Computed values

Q: What does r2SCAN give for GaAl3As4 (P-43m)?
A: The vibrational free energy at 50 K is 42 meV/atom, the vibrational free energy at 100 K is 39 meV/atom, the vibrational free energy at 200 K is 24 meV/atom, the vibrational free energy at 298 K is 0.0 meV/atom, the vibrational free energy at 600 K is -116 meV/atom and the vibrational free energy at 1000 K is -328 meV/atom.

Q: What does r2SCAN give for Sc3AlO (Pm-3m)?
A: The temperature coefficient of resistivity at 300 K is 0.40 % per K, the volume resistivity at 77 K is 3.1 micro-ohm cm, the electrical resistivity ρ at 300 K of a 8 nm wire oriented along the most favourable of the three axes is 50 micro-ohm cm, the current-weighted carrier mean free path ℓ (300 K) is 4.6 nm, the Drude momentum relaxation time at 300 K is 11 fs and the electronic contribution to the thermal conductivity at 300 K (Wiedemann–Franz law) is 23 W/(m K).

Q: What does r2SCAN with spin–orbit coupling give for positive charge carriers (holes) in La4Zr3O12 (P-1) (remark: The holes are so heavy that they may hop rather than move in bands, which the calculation assumes)?
A: The thermoelectric power (TEP) at 300 K with doping of 1e+18 per cubic centimetre is 746 uV/K, the thermoelectric power (TEP) at 300 K with doping of 1e+19 per cubic centimetre is 548 uV/K, the thermoelectric power (TEP) at 300 K with doping of 1e+20 per cubic centimetre is 351 uV/K and the thermoelectric power (TEP) at 300 K with doping of 1e+21 per cubic centimetre is 161 uV/K.

Task: estimate the r2SCAN result for AgGaO2 (I-42d) (remark: without LO-TO splitting).
Answer: maximum zone-center phonon frequency (no LO-TO splitting) 751 cm-1
When AgGaO2 (3-layer polytype, R-3m) is measured, the highest zone-centre phonon is 674 cm⁻¹ (powder, Raman).

Task: estimate the r2SCAN+rVV10 result for Cu2ZnGeTe3S (Cm) (at 300 K).
Answer: third-order anharmonic force in classically sampled thermal configurations as a percent of the harmonic force 22, four-phonon share of heat-carrying phonon scattering in per cent 13 and percentage contribution of tunneling to thermal conductivity 1

Q: What does HSE06 with spin–orbit coupling give for holes in RbSn2Cl5 (I4/mcm)?
A: The thermoelectric power (TEP) at 900 K with doping of 1e+18 per cubic centimetre is 762 uV/K, the thermoelectric power (TEP) at 900 K with doping of 1e+19 per cubic centimetre is 564 uV/K, the thermoelectric power (TEP) at 900 K with doping of 1e+20 per cubic centimetre is 366 uV/K and the thermoelectric power (TEP) at 900 K with doping of 1e+21 per cubic centimetre is 167 uV/K.

Task: estimate the r2SCAN result for Ta3S2 (Aem2) (absolute temperature 600 K).
Answer: κ-weighted median phonon group velocity for transport along the most conductive direction 1.7 km s⁻¹ and median phonon scattering time for heat-carrying modes in the direction of best heat conduction 15 ps

Q: What does r2SCAN give for Sr3ErRhO6 (R-3c) (absolute temperature 300 K)?
A: The phononic part of the thermal conductivity for heat flow along the crystallographic a axis is 4.4 W/(m K), the κ_L along b is 4.4 W/(m K) and the lattice thermal conductivity along [001] is 7.8 W/(m K).

Q: What does r2SCAN give for La2RhN3 (Immm)?
A: The unscreened plasma energy ħω_pl is 3.8 eV, the root mean square electron velocity on the Fermi surface is 0.46 ×10⁶ m/s, the logarithmic moment ω_ln of the Eliashberg function is 29 meV, the α²F(ω)/ω-weighted RMS phonon energy is 41 meV, the Eliashberg function moment 2∫ω α²F(ω) dω is 410 meV² and the phonon energy ħω where cumulative λ(ω) reaches λ/2 is 31 meV.

Q: What does r2SCAN give for LaBiO3 (R3c)?
A: The calculated E_g of the non-polar reference phase is 0.46 eV.

Task: estimate the r2SCAN and HSE06 result for GdY15O24 (C2).
Answer: wavenumber of the highest-lying longitudinal polar phonon 630 cm-1

Task: estimate the r2SCAN result for Mg2MnCr3S8 (R-3m) (absolute temperature 600 K).
Answer: median mean free path Λ of thermal energy carriers 44 nm, median group velocity v_g of the heat carriers 3.5 km s⁻¹ and median τ_ph (heat carriers) 11 ps

Q: What does r2SCAN+rVV10 give for Mg2TeS (I-42d) (at 300 K)?
A: The third-order anharmonic force in classically sampled thermal configurations as a percent of the harmonic force is 21, the four-phonon share of heat-carrying phonon scattering in per cent is 10 and the percentage contribution of tunneling to thermal conductivity is 1.

Q: What does HSE06 with spin–orbit coupling give for conduction electrons in PbSbO2Cl (Cmcm)?
A: The peak relaxation-time-normalized power factor at 300 K is 2.5 ×10¹⁰ W/(m K² s), the peak relaxation-time-normalized power factor at 600 K is 6.8 ×10¹⁰ W/(m K² s) and the peak relaxation-time-normalized power factor at 900 K is 13 ×10¹⁰ W/(m K² s).

Q: What does r2SCAN give for CaRh2Ge2 (I4/mmm)?
A: The S11 + S12 at 0 K is 4.44 1/TPa, the S13 at 0 K is -1.88 1/TPa and the S33 at 0 K is 7.71 1/TPa.

Task: estimate the r2SCAN result for GeRuS (Pmn2_1).
Answer: vibrational free energy at 50 K 45 meV/atom, vibrational free energy at 100 K 43 meV/atom, vibrational free energy at 200 K 32 meV/atom, vibrational free energy at 298 K 11 meV/atom, vibrational free energy at 600 K -94 meV/atom and vibrational free energy at 1000 K -291 meV/atom

Task: estimate the r2SCAN+rVV10 result for Ca5As4 (Cmce) (at 600 K).
Answer: frequency ω at which the normalized cumulative κ_L reaches 50% 47 cm-1 and frequency ω at which the normalized cumulative κ_L reaches 90% 140 cm-1

Q: What does r2SCAN+rVV10 give for indium monoselenide (Pnnm) (absolute temperature 600 K)?
A: The median mean free path Λ of thermal energy carriers is 24 nm, the median group velocity v_g of the heat carriers is 1.8 km s⁻¹ and the median τ_ph (heat carriers) is 13 ps.

Q: What does HSE06 with spin–orbit coupling give for positive charge carriers (holes) in GaAlS3 (Cc)?
A: The thermoelectric power (TEP) at 900 K with doping of 1e+18 per cubic centimetre is 754 uV/K, the thermoelectric power (TEP) at 900 K with doping of 1e+19 per cubic centimetre is 556 uV/K, the thermoelectric power (TEP) at 900 K with doping of 1e+20 per cubic centimetre is 358 uV/K and the thermoelectric power (TEP) at 900 K with doping of 1e+21 per cubic centimetre is 164 uV/K.

Task: estimate the r2SCAN result for SrCuAlSe3 (P2_1/m) (remark: without LO-TO splitting).
Answer: maximum zone-center phonon frequency (no LO-TO splitting) 321 cm-1

Task: estimate the HSE06 result for conduction electrons in dysprosium vanadate (I4_1/amd).
Answer: thermoelectric power (TEP) at 900 K with doping of 1e+18 per cubic centimetre -652 uV/K, thermoelectric power (TEP) at 900 K with doping of 1e+19 per cubic centimetre -454 uV/K, thermoelectric power (TEP) at 900 K with doping of 1e+20 per cubic centimetre -260 uV/K and thermoelectric power (TEP) at 900 K with doping of 1e+21 per cubic centimetre -98 uV/K

Q: What does r2SCAN with spin–orbit coupling give for electrons in BiZnF5 (C2/c)?
A: The thermoelectric power (TEP) at 900 K with doping of 1e+18 per cubic centimetre is -715 uV/K, the thermoelectric power (TEP) at 900 K with doping of 1e+19 per cubic centimetre is -517 uV/K, the thermoelectric power (TEP) at 900 K with doping of 1e+20 per cubic centimetre is -320 uV/K and the thermoelectric power (TEP) at 900 K with doping of 1e+21 per cubic centimetre is -131 uV/K.

Task: estimate the HSE06 with spin–orbit coupling result for positive charge carriers (holes) in CaAg2MgF6 (P2_1/c) (remark: The holes are so heavy that they may hop rather than move in bands, which the calculation assumes).
Answer: thermoelectric power (TEP) at 900 K with doping of 1e+18 per cubic centimetre 918 uV/K, thermoelectric power (TEP) at 900 K with doping of 1e+19 per cubic centimetre 720 uV/K, thermoelectric power (TEP) at 900 K with doping of 1e+20 per cubic centimetre 521 uV/K and thermoelectric power (TEP) at 900 K with doping of 1e+21 per cubic centimetre 324 uV/K

Task: estimate the r2SCAN+U result for CoSeO4·H2O (C2/c).
Answer: energy above the hull (EAH) 0.0 meV/atom and volumetric mass density 3.80 g cm⁻³